DFT results

| Crystal | Symmetry | experiment | Functional | Result |
|---|---|---|---|---|
| TlRhO$_{2}$ | P2$_{1}$/m, monoclinic | - | r2SCAN+rVV10 shifted to the HSE06 gap | n(589 nm) at 25° from c 3.39; principal refractive index at 589 nm (24° from a) 3.80; refractive index along the b axis at 589 nm 4.24 |
| InAlSb2 | R3m | - | r2SCAN+rVV10 shifted to the HSE06 gap | index of refraction at 589 nm for light polarized perpendicular to the c-axis 4.32; c-axis refractive index at 589 nm 4.38 |
| SrIr$_{2}$O$_{6}$ | P$\bar{3}$1m, trigonal | - | r2SCAN shifted to the HSE06 gap | index of refraction at 589 nm for light polarized perpendicular to the c-axis 2.90; c-axis refractive index at 589 nm 1.85 |
| CsLiY2S4 | Cmcm | - | r2SCAN+rVV10 shifted to the HSE06 gap | n (E ∥ a, λ = 589 nm) 2.37; refractive index along the b axis at 589 nm 2.31; c-axis refractive index at 589 nm 2.35 |
| Tl$_{2}$OsCl$_{6}$ | I4/mmm, tetragonal | - | r2SCAN+rVV10 shifted to the HSE06 gap | index of refraction at 589 nm for light polarized perpendicular to the c-axis 2.26; c-axis refractive index at 589 nm 2.51 |
| C7H7NS4W | P-1 | - | r2SCAN+rVV10 shifted to the HSE06 gap | refractive index at 589 nm in a direction 47° from the b axis 2.23; principal refractive index at 589 nm (41° from a) 2.40; n(589 nm) at 33° from c 2.59 |
| TlAlThS4 | P21/m | - | r2SCAN+rVV10 shifted to the HSE06 gap | principal refractive index at 589 nm (45° from a) 2.54; refractive index along the b axis at 589 nm 2.57; n(589 nm) at 26° from c 2.57 |
| SrAgPuS$_{3}$ | Cmcm, orthorhombic | - | r2SCAN shifted to the HSE06 gap | n (E ∥ a, λ = 589 nm) 2.73; refractive index along the b axis at 589 nm 2.44; c-axis refractive index at 589 nm 2.57 |
| C40 CrSi$_{2}$ | P6$_{2}$22, hexagonal | CrSi2 (P6222): refractive index 5.462 (at 1549.8 nm, polycrystalline film), refractive index 5.3 (film, optical constants measured by Bost and Mahan) | r2SCAN shifted to the HSE06 gap | index of refraction at 589 nm for light polarized perpendicular to the c-axis 6.34; c-axis refractive index at 589 nm 4.79 |
| PdInTaO$_{6}$ | P4$_{2}$nm, tetragonal | - | r2SCAN shifted to the HSE06 gap | index of refraction at 589 nm for light polarized perpendicular to the c-axis 2.62; c-axis refractive index at 589 nm 2.79 |
| WOCl$_{4}$ | I4, tetragonal | - | r2SCAN+rVV10 shifted to the HSE06 gap | index of refraction at 589 nm for light polarized perpendicular to the c-axis 2.56; c-axis refractive index at 589 nm 2.12 |
| ZrVO$_{4}$F | C2/m, monoclinic | - | r2SCAN shifted to the HSE06 gap | refractive index along the b axis at 589 nm 1.99; principal refractive index at 589 nm (4° from a) 2.09; refractive index at 589 nm for light polarized nearly perpendicular to the ab plane 2.15 |
| C$_{8}$H$_{4}$K$_{2}$O$_{4}$ | P2$_{1}$/c, monoclinic | - | r2SCAN+rVV10 shifted to the HSE06 gap | refractive index along the b axis at 589 nm 1.57; n(589 nm) at 38° from c 1.81; principal refractive index at 589 nm (14° from a) 1.89 |
| CuScSnTeSe$_{2}$ | Cmcm, orthorhombic | - | r2SCAN shifted to the HSE06 gap | n (E ∥ a, λ = 589 nm) 5.00; refractive index along the b axis at 589 nm 4.76; c-axis refractive index at 589 nm 4.56 |
| K$_{3}$OsN$_{3}$ | Cmcm, orthorhombic | - | r2SCAN shifted to the HSE06 gap | n (E ∥ a, λ = 589 nm) 2.08; refractive index along the b axis at 589 nm 2.05; c-axis refractive index at 589 nm 1.77 |
| KBiMgF$_{6}$ | P$\bar{3}$1c, trigonal | - | r2SCAN shifted to the HSE06 gap + spin-orbit coupling | index of refraction at 589 nm for light polarized perpendicular to the c-axis 1.56; c-axis refractive index at 589 nm 1.51 |
| K$_{2}$TiOS$_{2}$ | C2/c, monoclinic | - | r2SCAN shifted to the HSE06 gap | refractive index along the b axis at 589 nm 2.01; refractive index at 589 nm nearly parallel to a* 2.18; n(589 nm) at 6° from c 2.58 |
| Fe2Cr3O12 | P21/c | - | r2SCAN+U shifted to the HSE06 gap | n(589 nm) at 22° from c 2.37; refractive index along the b axis at 589 nm 2.40; principal refractive index at 589 nm (13° from a) 2.40 |
| Rb2Cd(SeO3)2 | R-3m | - | r2SCAN shifted to the HSE06 gap | index of refraction at 589 nm for light polarized perpendicular to the c-axis 1.85; c-axis refractive index at 589 nm 1.70 |
| Ag5CuF8 | I-4 | - | r2SCAN shifted to the HSE06 gap | index of refraction at 589 nm for light polarized perpendicular to the c-axis 1.81; c-axis refractive index at 589 nm 1.40 |
| TlSr$_{2}$AtO$_{6}$ | R3, rhombohedral | - | r2SCAN shifted to the HSE06 gap | index of refraction at 589 nm for light polarized perpendicular to the c-axis 2.76; c-axis refractive index at 589 nm 2.70 |
| LaTeF | P4/nmm, tetragonal | - | r2SCAN shifted to the HSE06 gap | index of refraction at 589 nm for light polarized perpendicular to the c-axis 3.26; c-axis refractive index at 589 nm 2.88 |
| BaGaAlO$_{4}$ | C2, monoclinic | - | r2SCAN shifted to the HSE06 gap | n(589 nm) at 36° from c 1.71; refractive index along the b axis at 589 nm 1.73; principal refractive index at 589 nm (38° from a) 1.74 |
| In2UMoO8 | Cmmm | - | r2SCAN+U shifted to the HSE06 gap | n (E ∥ a, λ = 589 nm) 2.41; refractive index along the b axis at 589 nm 2.08; c-axis refractive index at 589 nm 2.47 |